Computed values

Sc₅Ag₂Si₈ (Imm2) by r²SCAN -> net magnetic moment μ 0.00 μB/atom
YCo9Si2 (I41/amd), double counting: fixed, kelvin: 600, wavelength: 450 by r2SCAN+DMFT at 600 K with a fixed double counting, paramagnetic, from the conductivity under 0.5 eV -> plasma energy from the DMFT conductivity integrated up to 0.5 eV 4.57 eV
ilmenite-type ZnSnO3 (R-3) by HSE06 -> calculated E_g 3.14 eV; vs observed: optical gap = 3.7 eV (at an unstated temperature, by optical absorption)
SrNiIn₄ (Cmcm) by isotropic Eliashberg theory in r2SCAN -> r2SCAN-based isotropic Migdal–Eliashberg critical temperature corrected for spin-orbit interaction where applicable 0.0 K